First-principles data

With r2SCAN, we obtain for an In-for-Sn substitution (In_Sn) in SnGe11 (R3) (1 out of 4) a substitutional energy of 0.3 eV.
With HSE06, we obtain for Co4NiCu(11-20) (P3m1) (film 3.7 angstroms in thickness) (remark: doubtful: it includes the strain energy of another functional's geometry) a γ_surf of 1.7 J/m^2.
With PBEsol, we obtain for CaIn2Ir4Ge4 (I-42m) a compression modulus of 149 GPa.
Calculations on Zr3NbFe4P4 (Pm) with r2SCAN yield a polycrystalline transverse sound velocity of 4.283 km s⁻¹ and a Debye temperature (elastic) of 594.6 K.
Calculations on NpS2 (P4/nmm) with PET-OMat-S (machine-learned potential) yield a volume per atom of 20 Å^3/atom.
With HSE06, we obtain for a neutral Pt vacancy in Ba2PtSi (R3m) (28-atom cell, from the pure elements) (remark: doubtful: it includes the strain energy of another functional's geometry) a formation enthalpy of 2.6 eV.
Calculations on a 2D sheet of ZrSnSSe3 (Pm) (1 ML) with rev-vdW-DF2 yield a harmonic average of the effective mass of holes over crystal directions of 0.279 m₀.
Calculations on alpha-Rb2Te (Pnma) with HSE06 yield a computed band-gap energy of 2.5 eV. In the lab, Rb2Te (phase not stated) shows a band gap of 3.3 eV.
Calculations on Cs2GeBr3Cl2I (Cm) with r2SCAN yield an E_f of -1.4 eV/atom.
With MACE-MPA-0 (machine-learned potential), we obtain for PbCO3 (R32) a volume per atom of 16 Å^3/atom. Experimentally, PbCO3 (Pnma) has a volume of 13.50 Å³/atom (diffraction).
With LDA, we obtain for IrRh(001) (Pmmn) (film 10.8 angstroms in thickness) a work function of 4.7 eV.
With PBEsol, we obtain for LiBi(110) (P4/mmm) (film 21.3 angstroms in thickness) a work function of 3.8 eV.
Calculations on a Pb-for-Ta substitution (Pb_Ta) in Ta2NbN3 (P6_3/mmc) (1 out of 16) with mBEEF (remark: doubtful: it includes the strain energy of another functional's geometry) yield a substitutional energy of 6.5 eV.
Calculations on La5ZnPb3 (P63/mcm) with HSE06 yield a computed band-gap energy of 0.0 eV.
Calculations on Fe3Co4Ge2 (P-3m1) with r2SCAN yield a unit-cell parameter a of 4.019 Å and a cell length c of 7.474 Å.
Calculations on TiPtPd (Pnma) with r2SCAN+SOC yield an electronic DOS in a window of about ±0.4 eV centered on the Fermi energy of 0.588 states/eV per atom.
With HSE06, we obtain for neutral antisite Mg on the Au sublattice (Mg_Au) in MgAu2Bi (P4/mmm) (32-site supercell) (remark: doubtful) an electronic DOS in a window of about ±0.4 eV centered on the Fermi energy of 0.286 states/eV per atom.
Calculations on Ni5Ru3Si12 (C222) with PBEsol yield a volume per atom of 13 Å^3/atom.
Calculations on a neutral Ti-site vacancy (V_Ti) in ZrTiCu2Si4 (P4mm) (32-site supercell) with MS-B86bl yield an electronic DOS in a window of about ±0.4 eV centered on the Fermi energy of 0.405 states/eV per atom.
With DD-RSH-CAM, we obtain for Rb2CoI4 (P2_1/m) a computed widest DOS gap near the Fermi level E_F of 5.405 eV, a computed ε(lowest unoccupied) − ε(highest occupied) of 5.405 eV and a maximum spin magnetic moment on a single atom of 2.780 μB.
Calculations on Mg2MnNi3(10-10) (P6_3/mmc) (film 4.2 angstroms in thickness) with HISS yield a net magnetic moment μ of 1.1 Bohr magnetons per atom.
With PBEsol, we obtain for Ti2TaMo6 (C2/m) (remark: without LO-TO splitting) a highest optical phonon frequency at Γ of 269 cm-1.
Calculations on a neutral Zn vacancy (site 4 of 4) in LaAg4Zn8 (C2/m) (26-atom cell, from the pure elements) with HSE06 (remark: doubtful: it includes the strain energy of another functional's geometry) yield a formation enthalpy of 0.5 eV.
With r2SCAN, we obtain for NpNi2Ge2 (I4/mmm) (remark: not the ground state) an electronic DOS in a window of about ±0.2 eV centered on the Fermi energy of 1.017 states/eV per atom, a degree of spin polarisation around E_F of -5.19 % and a maximum spin magnetic moment on a single atom of 3.754 μB.
With vdW-DF3-opt2, we obtain for Sr3CaGe2O8 (Amm2) (remark: doubtful: it includes the strain energy of another functional's geometry) an energy of mixing ΔE_mix (reference states: Ca2GeO4 and Sr2GeO4, both in space group I4/mmm) of 8.265 meV per atom.
With optB88-vdW, we obtain for AuAlS2(11-20) (R-3m) (film 12.3 angstroms in thickness) (remark: doubtful: it includes the strain energy of another functional's geometry) a γ_surf of 0.7 J/m^2.
Calculations on a C-for-O substitution (C_O) (next to 2 V) in cubic HfV2O7 (Pa-3) (1 out of 28) with optB88-vdW (remark: doubtful: it includes the strain energy of another functional's geometry) yield a substitutional energy of 7.7 eV.
With r2SCAN, we obtain for a neutral Rh vacancy (next to 12 Rh) in Rh7In (Fm-3m) (32-atom cell) an average outward relaxation of the first-neighbor shell around the defect of 0.005 Å and a max. displacement of host atoms of 0.005 Å.
Calculations on LiAg3Lu4Te8 (P-3m1) with optB88-vdW (remark: doubtful: it includes the strain energy of another functional's geometry) yield an energy of mixing ΔE_mix (reference states: LiLuTe2 and AgLuTe2, both in space group P-3m1) of 3.470 meV per atom.
Calculations on a neutral N-site vacancy (V_N) (site 4 of 5) in InGa5N5As (Cm) (36-site supercell) with r2SCAN+D3(BJ)-ATM yield an electronic DOS in a window of about ±0.4 eV centered on the Fermi energy of 0.106 states/eV per atom.
Calculations on a neutral In-site vacancy (V_In) in Ti3Ir4In (P4/mmm) (32-site supercell, all Δμ = 0 relative to the elemental phases) with optB88-vdW (remark: doubtful: it includes the strain energy of another functional's geometry) yield a formation enthalpy of 1.2 eV.
Calculations on CdAtCl (C2) with PBEsol yield a m_e* of 0.28 m₀.